Compound; Space group; Case; Method; Remark; Result; experiment
ilmenite-type zinc metastannate (0001) surface; -; -; r²SCAN; -; surface energy 0.55 J/m2; -
Sc2Te; Pnma, no. 62; -; r²SCAN; -; net magnetic moment 0.00 μB/atom; -
Ta5VS4; Aem2; -; r²SCAN; -; "density 10.14 g/cm³; cohesive energy 6.48 eV/atom"; -
Mn2Fe6GeAs7; Pm, no. 6; -; r²SCAN; -; "largest atomic moment 3.06 μB; lead of parallel spins over the best other order -54 meV per magnetic atom"; -
BeSiB2 (101) surface; I41/amd, no. 141; -; r²SCAN; -; surface energy 1.59 J/m2; -
MgGeV2O8; P-4; (110) surface; r²SCAN; may be polar; surface energy 0.77 J/m2; -
Zr3In (010) surface; Cmcm, no. 63; -; the study of adsorption in HSE06+D4 (starting from r²SCAN's structures); -; adsorption energy of H by HSE06+D4 -0.62 eV; -
Th2GeAs; R-3m, no. 166; -; r²SCAN; -; bulk modulus 98 GPa; -
Sr24AgSi7O8; Pm, no. 6; -; r²SCAN+rVV10; -; formation energy -1.49 eV/atom; -
ThRu2Si2; I4/mmm, no. 139; -; r²SCAN; -; net magnetic moment 0.00 μB/atom; -
Ni13FeO14; P-1, no. 2; neutral V_Ni, Ni-rich growth conditions; r²SCAN+U; -; formation energy 0.59 eV; -
Ca3Pt4Ge13; Pm-3n, no. 223; -; r²SCAN; -; volume 18.8 Å³/atom; -
Ni3Ta7O20; Cmm2; neutral O vacancy, O-rich; r²SCAN; -; formation energy 4.32 eV; -
sulvanite-type Cu3VTe4; P-43m; -; r²SCAN+rVV10; -; bulk modulus 37 GPa; -
Zr7C6; C2/m, no. 12; -; r²SCAN; -; volume 14.2 Å³/atom; -
RbGd2AlTa2O10; C2/c, no. 15; -; r²SCAN+rVV10; -; net magnetic moment 0.00 μB/atom; -
K4Bi3SbO12; R-3, no. 148; -; r²SCAN; -; "shear modulus 28 GPa; Young's modulus 74 GPa"; -
Cu2SiS3; Cmc21; -; r²SCAN+rVV10; -; volume 17.2 Å³/atom; -
Ti3TeS4; R-3m, no. 166; -; r²SCAN; -; formation energy -1.44 eV/atom; -
Zr4BN (100) surface; C2/m, no. 12; -; r²SCAN; -; surface energy 1.81 J/m2; -
Mg4ZnO5; C2/m; (101) surface; r²SCAN; -; surface energy 1.04 J/m2; -
LiSr3CdAsS3; R3m; -; r²SCAN; -; "shear modulus 33 GPa; Young's modulus 82 GPa"; -
ordered Ga1.5Al0.5O3; P-1, no. 2; -; evGW0 from r²SCAN; -; least direct gap by evGW0 5.87 eV; Ga1.5Al0.5O3 (alloy, monoclinic beta, C2/m): band gap = 5.15 eV (film, XPS energy loss onset)
Al2SiS2; P-3m1; -; HSE; -; theoretical band gap 0.97 eV; -
RuTaO4; I41md; (100) surface; r²SCAN; -; work function 5.43 eV; -
InGa3Se5; P1; -; r²SCAN; -; net magnetic moment 0.00 μB/atom; -
InSb3S6; Cmc21, no. 36; -; G₀W₀@r²SCAN; -; theoretical excess of the least direct gap over the band gap by G0W0, before the exciton 0.00 eV; -
Hg32Be7RhSe40; P-4, no. 81; -; r²SCAN+rVV10; -; "largest atomic moment 1.42 μB; magnetisation 0.00 T; size of the spin polarisation at Fermi level 0.00 %; lead of parallel spins over the best other order -7 meV per magnetic atom"; -
bixbyite indium(III) oxide; Ia-3, no. 206; -; r²SCAN+rVV10; -; net magnetic moment 0.00 μB/atom; -
Cr3Se4; Fd-3m, no. 227; -; r²SCAN; -; "shear modulus 19 GPa; Young's modulus 52 GPa"; -
K2BeSnSe4; I-42m, no. 121; -; r²SCAN+rVV10; -; formation energy -1.00 eV/atom; -
CoIr7Au; P-3m1, no. 164; -; r²SCAN; -; "mean surface energy of the equilibrium shape 1.29 J/m²; share of the equilibrium shape on its main form of face 60 %; flatness of the equilibrium shape 3.06; elongation of the equilibrium shape 1; sphericity of the equilibrium shape 0.71; formation energy of a 5 nm particle 0.246 eV per atom"; -